We ran rVV10 on ZnSbP in P3m1 (on the lattice of HgSbP) (remark: without LO-TO splitting) and found that its ω$_{max}$(Γ) is 306 cm⁻¹. When ordered YAl$_{0.5}$Ga$_{0.5}$O$_{2}$S in I4mm is calculated with HSE, the ρ is 4.473 g/cc, the average nearest-neighbor distance is 2.049 angstrom, the lattice constant a is 5.206 angstrom, the lattice parameter c is 11.03 angstrom, the Al–neighbour distance averaged over the 4 closest atoms is 1.891 angstrom and the Ga–neighbour distance averaged over the 4 closest atoms is 1.981 angstrom. We ran GGA-PBEsol on FeB-type hafnium monosilicide and found that its EPC constant λ is 0.141 and its 300 K electron mean free path is 17.95 nm. We ran WC on SnCeO$_{4}$ in P4/mmm and found that its calculated energy gap is 0.64 eV. When ordered Sc$_{0.4}$In$_{0.4}$Al$_{0.2}$N in R3m is calculated with r²SCAN, the lattice constant a is 3.180 angstrom, the lattice parameter c is 38.59 angstrom, the ρ is 6.140 g/cc, the average nearest-neighbor distance is 2.216 angstrom, the shortest In nearest-neighbour distance is 2.293 angstrom and the longest In–neighbour distance in the first coordination sphere is 2.324 angstrom. We ran HSEsol on AlLu in Pm-3m and found that its near-Fermi-level density of states (DOS, window half-width ≈ 0.2 eV) is 0.311 states/eV per atom and its ⟨v$_{F}$⟩ is 8.391 10⁵ m/s. We ran DD-RSH-CAM on ordered Ga$_{0.25}$Al$_{0.75}$As$_{0.75}$Sb$_{0.25}$ in Cm (-0.5% biaxial strain in the (100) plane) and found that its calculated energy gap is 1.60 eV. When Ta$_{3}$W$_{2}$ in C2/m is calculated with GGA-PBEsol, the Debye temperature from elastic constants is 267.5 K. Experimentally, Ta0.60W0.40 (alloy, A2 (bcc), Im-3m) has a Debye temperature of 291 K (calorimetric, low-temperature limit). We ran MACE-MPA-0+D3(BJ) (machine-learned potential) on ordered BaHf$_{0.5}$Zr$_{0.5}$O$_{3}$ in Fm-3m (-1% biaxial strain in the (001) plane) and found that its atomic volume is 14.7 Å^3/atom. When CaOCl in C2/m is calculated with r²SCAN+D3(BJ), the calculated min. direct gap is 3.727 eV. When Ru$_{2}$YMg$_{2}$ in I4/mmm is calculated with GGA-PBEsol, the atomic volume is 19.4 Å^3/atom. We ran HSE on Ga$_{2}$PtRhTi$_{2}$ in P-6m2 (+2.4% biaxial strain in the (0001) plane) and found that its atomic volume is 15.2 Å^3/atom. When NaO$_{2}$Cl in C2/c is calculated with HSE, the calculated energy gap is 4.42 eV. We ran r²SCAN on AgCs$_{3}$O in P6$_{3}$/mmc and found that its ρ is 4.270 g/cc, its average nearest-neighbor distance is 3.065 angstrom, its lattice constant a is 8.092 angstrom, its lattice parameter c is 7.167 angstrom and its Ag–neighbour distance averaged over the 12 closest atoms is 4.208 angstrom. We ran DFT-LDA on CoRbSe$_{2}$ in I-4m2 (remark: doubtful) and found that its ⟨v$_{F}$⟩ is 3.089 10⁵ m/s. We ran HSE on Co$_{2}$MoB$_{4}$ in Immm and found that its atomic volume is 8.0 Å^3/atom. As measured, it has a volume of 8.34 Å³/atom (diffraction). When ordered In$_{0.5}$Al$_{0.5}$N in I-42d (-0.5% uniaxial strain along [001]) is calculated with AM05, the atomic volume is 12.7 Å^3/atom. We ran PET-OMat-S (machine-learned potential) on cubic indium nitride (at 5 GPa) and found that its atomic volume is 15.5 Å^3/atom. As measured, InN (P63mc) at ambient pressure has a volume of 15.39 Å³/atom (diffraction). We ran HISS on ilmenite-type ZnSnO3 in R-3 (+2.4% uniaxial strain along [0001]) and found that its calculated min. direct gap is 4.670 eV, its strain energy is 3.989 meV per atom and its uniaxial stress (tension positive) is 4.732 GPa. As measured, unstrained ZnSnO3 (R-3) has an optical gap of 3.7 eV (at an unstated temperature, by optical absorption). When PdPtScY in F-43m is calculated with MACE-MPA-0 (machine-learned potential), the isotropic shear modulus μ (Hill approximation) is 21.87 GPa, the E$_{Hill}$ is 61.31 GPa, the C11 is 146.0 GPa, the C12 is 83.29 GPa, the C44 is 17.13 GPa and the isotropic Poisson ratio (VRH) is 0.402. We ran GGA-PBEsol on ordered CsCaAs$_{0.5}$P$_{0.5}$ in P4mm and found that its calculated min. direct gap is 1.748 eV. When Pd2CdZn6 in P-62m is calculated with r²SCAN, the near-Fermi-level density of states (DOS, window half-width ≈ 0.2 eV) is 0.280 states/eV per atom. We ran LAK on AlSc$_{3}$O in Pm-3m and found that its near-Fermi-level density of states (DOS, window half-width ≈ 0.2 eV) is 0.700 states/eV per atom. When Cu$_{2}$BaGeS$_{4}$ in P3$_{1}$21 (at 2 GPa) is calculated with r²SCAN, the atomic volume is 21.0 Å^3/atom. Experiment gives Cu2BaGeS4 (P31) at ambient pressure a volume of 21.65 Å³/atom (diffraction). When TiSiC2 in P-4m2 is calculated with HSEsol, the calculated min. direct gap is 1.546 eV. When ordered MgS$_{0.25}$Te$_{0.25}$Se$_{0.5}$ in Amm2 is calculated with SevenNet-l3i5 (machine-learned potential), the isotropic shear modulus μ (Hill approximation) is 18.38 GPa, the E$_{Hill}$ is 48.20 GPa, the ω$_{max}$(Γ) of the simulation cell is 303.9 cm⁻¹, the energy of mixing ΔE$_{mix}$ (reference states: Mg$_{4}$STe$_{3}$ and Mg$_{4}$SSe$_{3}$, both in space group Amm2) is 13.34 meV per atom, the isotropic Poisson ratio (VRH) is 0.311 and the aggregate compressional wave velocity V$_{P}$ is 4.640 km s⁻¹. When ZnAl$_{2}$Se$_{4}$ (zinc aluminum selenide) in P-42m (+1.5% uniaxial strain along [110]) is calculated with PBEsol+U, the lowest q = 0 optical phonon frequency ν$_{opt}$ (minus sign if imaginary) is 81.31 cm⁻¹, the average high-frequency dielectric constant is 6.586 and the zero-frequency electronic refractive index (directional average) is 2.566. When EuOH in R-3m is calculated with PBEsol+SOC, the maximum site-projected spin moment is 6.027 Bohr magnetons and the largest magnitude of the atomic orbital moment μ$_{L}$ is 0.869 Bohr magnetons. We ran HSE on MoV2S6 in R-3 and found that its near-Fermi-level density of states (DOS, window half-width ≈ 0.2 eV) is 0.449 states/eV per atom. When SnSi6C in P3m1 (at 10 GPa) is calculated with HSE, the atomic volume is 17.4 Å^3/atom. We ran WC on Cs2AuAs in Cmcm and found that its effective mass of electrons is 0.43 m0. We ran r²SCAN on SiSn3O8 in C2/m and found that its ρ is 6.482 g/cc, its average nearest-neighbor distance is 1.899 angstrom, its lattice constant a is 9.118 angstrom, its cell parameter along the b axis is 6.165 angstrom, its lattice parameter c is 4.668 angstrom and its conventional-cell β is 90.08 °.